First-principles data

cubic BaO3Ru was studied in rSCAN, where its net moment equals 0.5 μB per atom. Experiment gives BaO3Ru (Pm-3m) a saturation moment per atom of 0.16 μB (3C cubic perovskite).
O8Ti3V in P-4m2 (at 7.5 gigapascals) was studied in LAK, where its net moment equals 0.1 μB per atom.
Within GGA-PBEsol, Cd3Mn2Te5 in R-3m (+2.25% uniaxial deformation along [11-20], cell otherwise fixed) (remark: not the ground state) is found to have a net moment of 0.9 μB per atom.
Within GGA-PBEsol, Ba2FeMnO6 in P4/mmm ((001)-plane biaxial strain: +2%) is found to have a net moment of 0.7 μB per atom.